Calculations on Al4P3As [Amm2] with PET-OMAD-S+D3(BJ) (machine-learned potential) (remark: without LO-TO splitting) yield a highest zone-center phonon frequency of 437 cm⁻¹.

With LDA, we obtain for TlYTe2 [I4/mcm] (remark: without LO-TO splitting) a highest zone-center phonon frequency of 192 cm⁻¹.

With PBEsol, we obtain for ScGaN2 [R-3m] (-0.5% biaxial strain in the (0001) plane) (remark: without LO-TO splitting) a highest zone-center phonon frequency of 645 cm⁻¹.

With PET-OMat-S (machine-learned potential), we obtain for C7Si5 [P3m1] (remark: without LO-TO splitting) a highest zone-center phonon frequency of 1082 cm⁻¹.

Calculations on AgCuIn2 [Pmm2] with PBEsol (remark: without LO-TO splitting) yield a highest zone-center phonon frequency of 173 cm⁻¹.

With PET-OMat-S (machine-learned potential), we obtain for ScBN2 [P3m1] (remark: without LO-TO splitting) a highest zone-center phonon frequency of 1066 cm⁻¹.

With MACE-MPA-0 (machine-learned potential), we obtain for TiZr2WSi4 [Pmm2] (remark: without LO-TO splitting) a highest zone-center phonon frequency of 343 cm⁻¹.

In the lab, CuInSe2 (I-42d) shows a highest zone-centre phonon of 212 cm⁻¹ (unpolarised far-infrared reflectivity). Calculations on CuInSe2 [C2/m] with PET-MAD-S 1.6 (machine-learned potential) (remark: doubtful; without LO-TO splitting) yield a highest zone-center phonon frequency of 173 cm⁻¹.

With PBEsol, we obtain for WGe2 [I4/mmm] (at 3 GPa) (remark: without LO-TO splitting) a highest zone-center phonon frequency of 275 cm⁻¹.

Measurements on unstrained FeSi (cubic, P213) find a highest zone-centre phonon of 466 cm⁻¹ (single crystal, 20 K, infrared reflectivity with Kramers-Kronig analysis). With PBE, we obtain for B20 FeSi (+2.4% uniaxial strain along [001], other dimensions held) (remark: without LO-TO splitting) a highest zone-center phonon frequency of 453 cm⁻¹.

With CHGNet 0.3.0+D3(BJ) (machine-learned potential), we obtain for Al4P2AsSb [Pmm2] (at 4 GPa) (remark: without LO-TO splitting) a highest zone-center phonon frequency of 363 cm⁻¹.

Calculations on a sheet of VS2 with r2SCAN (remark: without LO-TO splitting) yield a highest zone-center phonon frequency of 443 cm⁻¹.

Calculations on TaNbMoSi6 [P2] with PET-MAD-S 1.6 (machine-learned potential) (remark: without LO-TO splitting) yield a highest zone-center phonon frequency of 410 cm⁻¹.

As measured, ZrSiO4 (zircon, tetragonal, I41/amd) has a highest zone-centre phonon of 1008 cm⁻¹ (Raman spectroscopy). Calculations on ZrSiO4 [P2/c] with PET-MAD-S 1.6 (machine-learned potential) (remark: without LO-TO splitting) yield a highest zone-center phonon frequency of 943 cm⁻¹.

With MACE-MPA-0 (machine-learned potential), we obtain for HfWO5 [I4mm] (remark: without LO-TO splitting) a highest zone-center phonon frequency of 924 cm⁻¹.

With SevenNet-l3i5 (machine-learned potential), we obtain for BaCaF2Cl2 [R3m] (remark: without LO-TO splitting) a highest zone-center phonon frequency of 285 cm⁻¹.

Calculations on Al2InGa3As6 [P31m] (-0.8% biaxial strain in the (0001) plane) with MACE-MPA-0 (machine-learned potential) (remark: without LO-TO splitting) yield a highest zone-center phonon frequency of 346 cm⁻¹.

With MACE-MPA-0 (machine-learned potential), we obtain for Mg2Mn3AlSe8 [R-3m] (remark: without LO-TO splitting) a highest zone-center phonon frequency of 300 cm⁻¹.

With MACE-MPA-0 (machine-learned potential), we obtain for SnSiO4 [P21212] (remark: without LO-TO splitting) a highest zone-center phonon frequency of 776 cm⁻¹.

With EAM (force field), we obtain for Fe5Co4Pd [P4/mmm] (remark: doubtful: it relaxed to a cell whose proportions differ from the given one's by over 8%; without LO-TO splitting) a highest zone-center phonon frequency of 285 cm⁻¹.

Calculations on rock-salt VC [Fm-3m] (at 12 GPa) with r2SCAN (remark: without LO-TO splitting) yield a highest zone-center phonon frequency of 570 cm⁻¹.

In experiments on Si (P63/mmc), the highest zone-centre phonon is 516 cm⁻¹ (4-layer polytype, powder, Raman at room temperature). With LDA, we obtain for hexagonal diamond Si [P63/mmc] (remark: without LO-TO splitting) a highest zone-center phonon frequency of 515 cm⁻¹.

Calculations on alpha-CoI2 [P-3m1] with rVV10 (remark: not the ground state; without LO-TO splitting) yield a highest zone-center phonon frequency of 137 cm⁻¹.

With SevenNet-l3i5 (machine-learned potential), we obtain for PtCoNi6 [P4/mmm] (remark: without LO-TO splitting) a highest zone-center phonon frequency of 285 cm⁻¹.